First-principles data

Q: What does DFT-r2SCAN give for TaRh2 intermetallic (Cmmm, orthorhombic) (-0.75% equibiaxial strain in (100))?
A: The average volume per atom is 14.8 Å3/atom.

Task: estimate the vdW-DF2 result for the barium lead ruthenium germanide BaPbRuGe2 (I4mm, tetragonal).
Answer: average volume per atom 27.2 Å3/atom

Q: What does DFT-PBEsol give for the zinc selenide ZnSe (P6_3/mmc, hexagonal)?
A: The average volume per atom is 18.5 Å3/atom.
As measured, ZnSe (F-43m) has a volume of 22.55 Å³/atom (diffraction).

Q: What does DFT-r2SCAN give for the strontium tin sulfide Sr3SnS4 (Pm-3m, cubic)?
A: The average volume per atom is 26.9 Å3/atom.

Q: What does DFT-PBEsol give for GaCr2C MAX phase (P6_3/mmc, hexagonal)?
A: The average volume per atom is 10.7 Å3/atom.

Task: estimate the DFT-PBEsol result for Ge2Si2C (Imm2) (at 8 GPa).
Answer: average volume per atom 15.8 Å3/atom

Task: estimate the DFT-PBEsol result for Mn2Ru5Co intermetallic (P3m1, trigonal).
Answer: average volume per atom 12.3 Å3/atom

Task: estimate the MEAM (force field) result for MnCoNi2 (Pmmm).
Answer: average volume per atom 11.3 Å3/atom

Task: estimate the DFT-HSE06 result for the lutetium palladium boride Lu2Pd5B4 (Fmmm, orthorhombic).
Answer: average volume per atom 13.5 Å3/atom

Task: estimate the DFT-PBEsol result for UAsTe (P4/nmm, tetragonal).
Answer: average volume per atom 23.9 Å3/atom
Experiment gives it a volume of 25.36 Å³/atom (diffraction).

Q: What does r2SCAN+rVV10 give for C10H14O4Ni (P-1, triclinic)?
A: The average volume per atom is 8.6 Å3/atom.

Task: estimate the vdW-DF3-opt2 result for Ru2As3Bi (Pm, monoclinic).
Answer: average volume per atom 18.8 Å3/atom

Q: What does DFT-HSE06 give for GeSiC (Ima2, orthorhombic)?
A: The average volume per atom is 13.5 Å3/atom.

Task: estimate the MS-B86bl result for MgCa intermetallic (Pm-3m, cubic).
Answer: average volume per atom 32.6 Å3/atom

Q: What does DFT-r2SCAN give for Cu3Al5 (C2/m) (at 4 GPa)?
A: The average volume per atom is 13.5 Å3/atom.

Task: estimate the DFT-HSE06 result for Zn4HgSeTe4 (Cm, monoclinic) (pressure: 6 GPa).
Answer: average volume per atom 26.1 Å3/atom

Task: estimate the TM result for TaCo2Al5 intermetallic (I4/mmm, tetragonal).
Answer: average volume per atom 13.4 Å3/atom

Task: estimate the r2SCAN-L result for the yttrium scandium oxide Y2Sc2O (P4/mmm, tetragonal) (pressure: 8 GPa).
Answer: average volume per atom 19.7 Å3/atom

Q: What does SevenNet-0 (machine-learned potential) give for the copper manganese oxide CuMnO2 (P-1, triclinic) (-1% uniaxial strain parallel to [100])?
A: The average volume per atom is 12.1 Å3/atom.
When unstrained CuMnO2 (C2/m) is measured, the volume is 11.38 Å³/atom (diffraction).

Q: What does SevenNet-l3i5 (machine-learned potential) give for ZnBH5 (C2/c, monoclinic) (remark: doubtful: it relaxed to a cell whose proportions differ from the given one's by over 8%)?
A: The average volume per atom is 8.0 Å3/atom.

Task: estimate the PET-MAD-S 1.6 (machine-learned potential) result for the rhodium zinc antimonide Rh3Zn2Sb (P-3m1, trigonal) (-2.4% uniaxial strain parallel to [11-20]).
Answer: average volume per atom 14.4 Å3/atom

Task: estimate the DFT-PBEsol result for ZnBe2S2Se (Cmc2_1, orthorhombic).
Answer: average volume per atom 16.6 Å3/atom

Q: What does DFT-PBEsol give for Fe3Ir2Ni5 (P3m1) (-1.5% uniaxial strain along [0001])?
A: The average volume per atom is 11.5 Å3/atom.

Q: What does AM05 give for Ge3SeTe2 (Immm, orthorhombic)?
A: The average volume per atom is 25.2 Å3/atom.